We ran HSEsol on monoclinic NiP2 (C2/c) (+0.8% biaxial strain in the (100) plane) (remark: doubtful: the k-points may have missed a band edge, or a crossing of bands) and found that its calculated minimum direct band gap is 1.412 eV. Experiment gives unstrained NiP2 (C2/c) an optical gap of 0.73 eV (298 K).
When TiSnS$_3$Se (P3m1, no. 156) (ε$_{biax}$ = -3% in the (0001) plane) is calculated with r²SCAN, the calculated bandgap energy is 0.0 eV.
We ran WC on a 2D slab of SnZrS$_2$Te$_2$ and found that its density of states within about 0.2 eV of the Fermi energy is 0.268 states/eV per atom.
We ran r²SCAN on CoPt$_2$NiAl$_4$ (I4mm, no. 107) (remark: doubtful: it includes the strain energy of another functional's geometry) and found that its E$_f$ is -0.8 eV/atom.
When a 2D slab of ordered InSe$_{0.5}$S$_{0.5}$ (biaxially strained in plane by +1.5%) is calculated with HSE06@PBE, the calculated minimum direct band gap is 2.356 eV.
We ran r²SCAN on layered hexagonal AlN (P63/mmc) (started as P63/mmc) (remark: doubtful) and found that its cell length c is 4.160 Å.
We ran r²SCAN on ordered Ge$_{0.5}$Sn$_{0.5}$O$_2$ (P$\bar{4}$m2, no. 115) and found that its calculated minimum direct band gap is 1.194 eV.
When delta-ZnCl$_2$ (-0.8% [010] uniaxial strain) is calculated with PBEsol, the longest Zn bond length in the first coordination shell is 2.272 Å and the mean lateral strain ε$_{lat}$ is 0.163 %.
We ran EAM (force field) on CoCu (P$\bar{6}$m2, no. 187) and found that its atomic volume is 11 Å3/atom.
When BaBSiH (P3m1) is calculated with MS2 (remark: doubtful: it includes the strain energy of another functional's geometry), the E$_f$ is -0.2 eV/atom.
We ran LDA on RhTe2 (Pa-3) and found that its density of states within about 0.4 eV of the Fermi energy is 0.638 states/eV per atom.
We ran PET-OMat-S (machine-learned potential) on Cu2SbBr (R-3m) and found that its K$_0$ is 58 GPa.
When NiCo$_2$SiGe (P$\bar{6}$m2, no. 187) (ε$_{biax}$ = +1.5% in the (0001) plane) is calculated with PBE, the atomic volume is 13 Å3/atom.
When ordered CaCd$_{0.5}$Zn$_{0.5}$O$_2$ (Cm, no. 8) is calculated with MACE-MPA-0 (machine-learned potential), the lowest optical phonon frequency at Γ (imaginary shown as negative) is 74.83 1/cm.
We ran PET-OMAD-S (machine-learned potential) on delta′-Ti$_2$N (I4$_1$/amd, no. 141) (ε$_{biax}$ = +3% in the (001) plane) and found that its energy relative to the unstrained structure is 24.84 meV atom⁻¹ and its half-trace of the in-plane stress tensor (compression negative) is 9.894 GPa.
We ran PBE on Co2PdPtNi2 (P3m1) (+1.6% uniaxial strain along [0001]) and found that its net magnetic moment μ is 0.9 Bohr magnetons per atom.
We ran r²SCAN on WReSe4 (P21/m) and found that its density of states within about 0.4 eV of the Fermi energy is 0.313 states/eV per atom.
When RbAsTe2 (P4/mbm) is calculated with PET-MAD-S 1.6 (machine-learned potential), the K$_0$ is 17 GPa.
When ordered Mg$_{0.25}$Zn$_{0.75}$O (I$\bar{4}$2m, no. 121) (ε$_{biax}$ = +0.75% in the (001) plane) is calculated with PBE (remark: doubtful), the ε(0) is 9.
We ran vdW-DF-cx+U on ceria (CeO$_2$) (Fm$\bar{3}$m, no. 225) and found that its calculated minimum direct band gap is 2.498 eV. Experimentally, it has a smallest direct gap of 3.27 eV (cubic fluorite, powder, UV-vis absorption).
We ran PBEsol on ordered Hf$_{0.5}$Ti$_{0.5}$N (P4/mmm, no. 123) (+0.8% [110] uniaxial strain) and found that its mean lateral strain ε$_{lat}$ is -0.113 %.
We ran PBEsol on Ba$_2$LaTaO$_6$ (R$\bar{3}$, no. 148) and found that its atomic volume is 16 Å3/atom.
When Pb$_2$ZrRuO$_6$ (Pmm2, no. 25) is calculated with LDA, the density of states within about 0.2 eV of the Fermi energy is 0.429 states/eV per atom, the spin polarisation in the vicinity of the Fermi level is 10.81 % and the maximum spin magnetic moment on a single atom is 0.492 Bohr magnetons.
When orthorhombic Ba2SiO4 (Pnma) (at 3 GPa) is calculated with r2SCAN+D3(BJ) (remark: doubtful), the hole effective mass (harmonic mean over directions) is 2.686 m0.